According to HSE06+D3, CuC4N3 (Ima2) has a lattice parameter a of 7.753 Å, a cell parameter along the c axis of 5.647 Å, a mass density of 2.166 g/cm3, a nearest-neighbor distance averaged over all atoms of 1.280 Å and an avg. distance from Cu to its 3 NNs of 1.912 Å. According to SevenNet-0 (machine-learned potential), Rh2PdSi2 (P4/mbm) has an incompressibility of 207 GPa. According to r2SCAN+SOC, AuZn2Al (I-4m2) (cell parameters taken from CuZn2Al) has a D(E) averaged from about 0.2 eV below to about 0.2 eV above EF of 0.295 states/eV per atom and an average vF of 9.573 10⁵ m/s. At the DFT-r2SCAN level, ZrPt2S2Te4 (P3m1) (at a pressure of 0.5 GPa) shows a calculated energy gap of 0.0 eV. At the DFT-r2SCAN level, Mg2CoAl3 (P63/mmc) shows a ρ(300 K) of 26 uOhm cm. According to PET-OMAD-S (machine-learned potential), Cs2Rb2BeAsP (R3m) has a formation energy per atom of -0.4 eV atom⁻¹. According to SevenNet-0+D3(BJ) (machine-learned potential), ThOHF (R-3m) has a C44 of 2.51 GPa and a Poisson's ratio (Voigt–Reuss–Hill average) of 0.393. At the DFT-PBEsol level, MnCo4 (I4/m) (remark: doubtful) shows a D(E) averaged from about 0.4 eV below to about 0.4 eV above EF of 1.415 states/eV per atom, a DOS spin polarization near EF of -25.96 %, a GH of 140.0 GPa, an aggregate Young's modulus Y (VRH) of 341.4 GPa, a C11 of 357.2 GPa and a C12 of 103.7 GPa. At the DFT-PBEsol level, ordered Hf0.5Ti0.5O2 (I41/amd) shows a GH of 51.93 GPa, an aggregate Young's modulus Y (VRH) of 143.9 GPa, a C11 of 347.7 GPa, a C12 of 127.0 GPa and a C13 of 139.5 GPa. According to SevenNet-0 (machine-learned potential), InAl2NAs2 (I-4m2) (+3% equibiaxial strain in (001)) has a mean atomic volume of 20 Å³/atom. According to DFT-HSE06, SrMg2TeO6 (R-3) has a formation energy per atom of -2.1 eV atom⁻¹. At the vdW-DF3-opt2 level, TiNi2 (Cmcm) (+2% uniaxial strain along [010], other dimensions held) (remark: doubtful: the average over energy may be far from the value at the Fermi level itself, and can even change the other way) shows a D(E) averaged from about 0.2 eV below to about 0.2 eV above EF of 0.902 states/eV per atom. According to DFT-PBEsol, NaTlSe2 (P-6m2) has a mean atomic volume of 28 Å³/atom. At the PET-OMat-S (machine-learned potential) level, SnHg2ZnTe4 (R3m) shows a formation energy per atom of -0.2 eV atom⁻¹. According to DFT-r2SCAN, lithium orthotantalate (Li3TaO4) (C2/m) (+2% equibiaxial strain in (001)) has an E_strain of 4.929 meV/atom and an avg. in-plane stress (+ = tension) of 4.036 GPa. At the DFT-PBEsol level, Cd3Pt4In (I4/mmm) (remark: without LO-TO splitting) shows an ω_max(Γ) of 183 cm^-1. According to DFT (LDA), nickel monoboride (NiB) (P21/m) has a D(E) averaged from about 0.4 eV below to about 0.4 eV above EF of 0.300 states/eV per atom. At the DFT-HSE06 level, TiNb2AlC2 (P3m1) (remark: doubtful: it includes the strain energy of another functional's geometry) shows a formation energy per atom of -0.8 eV atom⁻¹. According to r2SCAN+SOC, LiMgLaPd2 (I-4m2) has a D(E) averaged from about 0.2 eV below to about 0.2 eV above EF of 0.460 states/eV per atom. According to DFT-PBEsol, Be3Zn3TeSe5 (Cm) (remark: doubtful: it relaxed to a cell whose proportions differ from the given one's by over 8%) has a longitudinal wave velocity of the polycrystalline aggregate of 4.754 km/s, a transverse wave speed cT in a polycrystalline solid of 2.647 km/s and a Debye temperature (elastic) of 320.8 K. At the optB86b-vdW level, CaIrRuGe2 (I-4m2) shows a formation energy per atom of -0.6 eV atom⁻¹. According to rev-vdW-DF2, ordered AlSI0.5Br0.5 (Cm) (remark: without LO-TO splitting) has an ω_max(Γ) of 474 cm^-1. At the PET-OMAD-S (machine-learned potential) level, K2Pd2PtTe4 (C2/m) shows a Debye temperature (elastic) of 106.5 K. According to DFT-r2SCAN, Zn2STe (P3m1) (-2.4% biaxial strain in the (11-20) plane) has a mean atomic volume of 23 Å³/atom. At the r2SCAN+rVV10+SOC level, Ba2PdCuAl6 (R-3m) shows a formation energy per atom of -0.4 eV atom⁻¹. According to DFT-r2SCAN, FrAgCu2TeSe (Cm) (1 + 1 superlattice) has a hole effective mass (harmonic mean over directions) of 0.579 m₀ and an ω_max(Γ) of the simulation cell of 305.3 cm^-1. According to MACE-MPA-0 (machine-learned potential), stannite Cu2ZnGeTe4 (-1.5% [110] uniaxial strain) has an E_strain of 0.970 meV/atom and a σ (uniaxial, tension positive) of -0.729 GPa. As measured, YInO3 (P63cm) has a band gap of 3.8 eV (powder, diffuse reflectance edge). At the DFT-HSE06 level, yttrium indium oxide (YInO3) (Pnma) shows a calculated energy gap of 4.3 eV. At the OFR2 level, TaAl (P4/nmm) shows a D(E) averaged from about 0.2 eV below to about 0.2 eV above EF of 0.613 states/eV per atom and an average vF of 4.823 10⁵ m/s. According to DFT-PBEsol, SnGe (P-3m1) has a frequency of the lowest Γ-point optical mode (negative values denote imaginary frequencies) of 32.86 cm^-1, a phonon resistivity ρph perpendicular to c at room temperature of 51.58 uOhm cm, an e-ph resistivity at room temperature (I ∥ c) of 137.6 uOhm cm, an electron-phonon interaction constant lambda of 0.449 and an electronic mean free path ℓ at room temperature of 7.261 nm. According to SevenNet-0 (machine-learned potential), Zr2VN3 (C2/m) has a mean atomic volume of 11 Å³/atom. According to DFT-HSE06, Ti3Os (Immm) has a frequency of the lowest Γ-point optical mode (negative values denote imaginary frequencies) of 155.4 cm^-1.